HSEsol gives tetragonal Hf6Zn4InPb [I4/mmm, #139] (+3% biaxial strain in the (001) plane) a DOS near EF (about ±0.4 eV) of 0.574 states/eV per atom.

DFT-PBEsol predicts that orthorhombic Co3Pt3NiSn [Amm2, #38] has a magnetic moment of 0.78 Bohr magnetons per atom.

B1WC gives wurtzite GaP (+3% shear strain between [1-100] and [0001]) a computed E_gap of 2.15 eV. When GaP (P63mc) is measured, the band gap is 2.19 eV (nanostructure, film, 10 K, photoluminescence excitation).

rSCAN gives Sr2ZnWO6 [I4/m] a computed minimum direct energy gap of 3.493 eV.

HLE17 gives vacancy-ordered double perovskite Rb2MoBr6 a magnetic moment of 0.22 Bohr magnetons per atom.

DFT (r2SCAN) predicts that Ga4NP3 [P3m1] (at 12 GPa) has a volume per atom of 16.3 Å³/atom.

DFT-PBEsol gives monoclinic Co2PdCu2 [C2/m, #12] a formation energy from the elements of 0.08 eV per atom.

DFT (r2SCAN) predicts that hexagonal Mo4GeC2As [P-6m2, #187] has a DOS near EF (about ±0.2 eV) of 0.570 states/eV per atom.